tetragonal bismuth orthogermanate (space group No. 139) (+4.5% axial strain in the [110] direction) was studied in rev-vdW-DF2, where its median optical transition energy equals 6.022 eV, its E(ε) − E(0) equals 14.53 meV atom⁻¹ and its axial stress under uniaxial loading (tensile positive) equals 8.461 GPa.
Within PET-OMat-S+D3(BJ) (machine-learned potential), monoclinic BrTe (space group No. 12) is found to have a cell volume per atom of 32 A^3/atom.
tetragonal BCuRh2Sc (space group No. 123) was studied in r2SCAN, where its electronic density of states near the Fermi level (within about 0.2 eV) equals 0.309 states/eV per atom.
y-YPS (+1% biaxial strain parallel to (010)) was studied in PBEsol, where its E(ε) − E(0) equals 1.168 meV atom⁻¹ and its average in-plane stress (tensile positive) equals 1.707 GPa.
Within r2SCAN, monoclinic Mn6S4SeTe (space group No. 8) (using the Cd6S4SeTe cell parameters) is found to have a ⟨dNN⟩ of 2.563 Å and a mean distance between the manganese site and the 4 closest atoms of 2.616 Å.
Within PET-OMAD-S (machine-learned potential), ScInS2 (space group P63/mmc) is found to have a cell volume per atom of 21 A^3/atom.
Within r2SCAN, Y2NiPdAs2 (space group Pmc21) (+1.6% uniaxial strain along [010]) is found to have an a of 4.122 Å, a lattice constant b of 7.351 Å, a lattice parameter c of 7.597 Å, a density of 7.108 g/cm³, a ⟨dNN⟩ of 2.584 Å and a minimum first-shell distance around Ni of 2.340 Å.
TaMoN (space group P4/nmm) (-1% uniaxial strain along [001]) was studied in PET-OMAD-S (machine-learned potential), where its cell volume per atom equals 12 A^3/atom. Experimentally, unstrained TaMoN (P4/nmm) has a volume of 12.34 Å³/atom (diffraction).
Within PBEsol, Sc3AsS3 (space group Cm) is found to have an enthalpy of formation of -1.3 eV/atom.
Within PET-OMat-S (machine-learned potential), tetragonal Cd2Cu4MgMn (space group No. 123) is found to have an incompressibility of 86 GPa.
Within r2SCAN, pyrite-type plumbic oxide is found to have a cell volume per atom of 13 A^3/atom. Experimentally, PbO2 (P42/mnm) has a volume of 13.87 Å³/atom (diffraction).
tetragonal Ag2O4PbSi (space group No. 82) was studied in HSE06, where its calculated lowest direct band-gap energy E_dir equals 2.765 eV.
21R-carborundum was studied in r2SCAN, where its calculated bandgap equals 2.2 eV. Experiment gives it a band gap of 2.86 eV (21R, exciton energy gap, at 4.2 or 6 K).
tetragonal AgGa2MnTe4 (space group No. 121) was studied in HSE06, where its calculated bandgap equals 0.0 eV.
tetragonal ordered Mg0.25Cd0.5Hg0.25S (space group No. 121) was studied in PBEsol (remark: without LO-TO splitting), where its highest optical phonon frequency at Γ equals 344 1/cm.
Within HSE06, rhombohedral Al3Cd2CrO8 (space group No. 166) ([11-20]–[0001] shear strain: +2.25%) is found to have a largest atomic spin magnetic moment of 2.904 Bohr magnetons, an E(ε) − E(0) of 1.091 meV atom⁻¹ and a shear stress component of 1.445 GPa.
Within GLLB-SC, monoclinic ordered Ga0.5Al0.5N (space group No. 8) is found to have an orientationally averaged effective hole mass (harmonic average) of 0.678 m0.
Within LDA, Pt2NiGa (space group P4/mmm) is found to have a magnetic moment per atom of 0.0 μB/atom.
Within M06-HF, tetragonal ordered Mg0.5Cd0.5TlF3 (space group No. 123) (at a pressure of 6 GPa) is found to have a calculated bandgap of 11.2 eV.
Within MS0, hexagonal Ni2SbY (space group No. 194) is found to have an enthalpy of formation of -0.6 eV/atom.
Within PBEsol, Li2Sn2Se3 (space group C2/m) is found to have an enthalpy of formation of -0.7 eV/atom.
tetragonal AuMgRbTe2 (space group No. 119) was studied in PBEsol (remark: doubtful), where its direction-averaged optical dielectric constant equals 8.312 and its zero-frequency electronic refractive index (directional average) equals 2.883.
Within r2SCAN, trigonal Cd6SSeTe4 (space group No. 164) is found to have a cell volume per atom of 26 A^3/atom.
Within optB88-vdW, paramontroseite vanadium(IV) oxide is found to have a magnetic moment per atom of 0.3 μB/atom.
orthorhombic Au4BiIn2Sb (space group No. 66) was studied in r2SCAN (remark: doubtful: it includes the strain energy of another functional's geometry), where its total-energy difference E − E(ordered Fmmm) equals 11.25 meV atom⁻¹.
orthorhombic Li3NpS4 (space group No. 47) was studied in HISS, where its calculated bandgap equals 0.0 eV.
orthorhombic Pd3Sb2 (space group No. 72) was studied in MACE-MPA-0 (machine-learned potential) (remark: without LO-TO splitting), where its highest optical phonon frequency at Γ equals 249 1/cm.
Within PBEsol, hexagonal AlCrPt (space group No. 194) (remark: not the ground state) is found to have a magnetic moment per atom of 1.0 μB/atom.
Within WC, rhombohedral C3Ti2V2 (space group No. 160) (at a pressure of 3 GPa) is found to have a cell volume per atom of 10 A^3/atom.
Within LDA, triclinic C28H12F4N4O2S2 (space group No. 2) (remark: doubtful: the gap is so narrow that the bands may be inverted) is found to have an effective mass of electrons of 2.12 m0.
cubic Bi2O7Pb2 (space group No. 227) was studied in TM, where its calculated bandgap equals 1.9 eV.
trigonal Al4AsIn2N5 (space group No. 156) was studied in WC (remark: doubtful: it includes the strain energy of another functional's geometry), where its enthalpy of formation equals -0.7 eV/atom.